Computed values

According to MS2, δ-TiH2 has a volume of 7 Å³/atom. Experiment gives it a volume of 7.42 Å³/atom (diffraction).